Simulation summary

Calculations on InAlS3 [R3c] with PBEsol yield a calculated direct gap Eg,dir of 1.448 eV. Calculations on the (010) surface of YIn2N3 [Immm] (4.8 Å film) with PBEsol yield a calculated direct gap Eg,dir of 0.508 eV. With HSE06@PBE, we obtain for Mg3SeTe2(10-10) [P63mc] (thickness t = 7.8 Å) a calculated direct gap Eg,dir of 3.010 eV. Calculations on K5Cl3Br2(100) [Immm] (thickness t = 4.5 Å) with PBE yield a calculated direct gap Eg,dir of 4.920 eV. With GLLB-SC, we obtain for PbMgSeTe(11-20) [R3m] (thickness t = 6.4 Å) a calculated direct gap Eg,dir of 1.832 eV. With PBE0@PBE, we obtain for α-quartz GeO2(0001) [P3221] (thickness t = 5.7 Å) a calculated direct gap Eg,dir of 4.431 eV. When bulk GeO2 (hexagonal, quartz type, P3121) is measured, the band gap is 6.6 eV. With HSE06@PBE, we obtain for Ga2AlIn3P3As3(10-10) [P31m] (thickness t = 18.5 Å) a calculated direct gap Eg,dir of 1.277 eV. Calculations on the (11-20) surface of SnSi3 (tin silicide) [P3m1] (8.0 Å slab, dangling bonds saturated with H) with HSEsol yield a calculated direct gap Eg,dir of 2.479 eV. Calculations on the (001) surface of Na2Be2O3 (sodium beryllium oxide) [P21/c] (thickness t = 9.8 Å) with HSE06@PBE yield a calculated direct gap Eg,dir of 4.656 eV. With HSE06, we obtain for Mg6SiSnGe(100) [Imm2] (thickness t = 6.9 Å) (remark: doubtful: the step to a band edge, which was taken from another method's bands, may not hold here) a calculated direct gap Eg,dir of 0.323 eV. Calculations on AlInSc2YN5(010) [Imm2] (thickness t = 4.6 Å) with PBEsol yield a calculated direct gap Eg,dir of 1.082 eV. Calculations on a nanosheet of Sb2Se2Te [R3m] (2-layer) with HSE06@PBE yield a calculated direct gap Eg,dir of 0.628 eV. With LDA, we obtain for SnMgCS(11-20) [R3m] (thickness t = 3.8 Å) a calculated direct gap Eg,dir of 1.006 eV. Calculations on hexagonal diamond Sn(0001) (3.9 Å slab, dangling bonds saturated with H) with PBE yield a calculated direct gap Eg,dir of 0.498 eV. In the lab, bulk Sn (α, Fd-3m) shows a band gap of 0.0 eV (0 K). Calculations on M'-type TaYO4(010) (thickness t = 5.4 Å) with HSE06@PBE yield a calculated direct gap Eg,dir of 6.646 eV. Measurements on bulk TaYO4 (C2/c) find a band gap of 5.0 eV (transmittance). Calculations on the (010) surface of InGa2As3 [Cmc21] (7.1 Å film) with HSE06@PBE yield a calculated direct gap Eg,dir of 1.691 eV.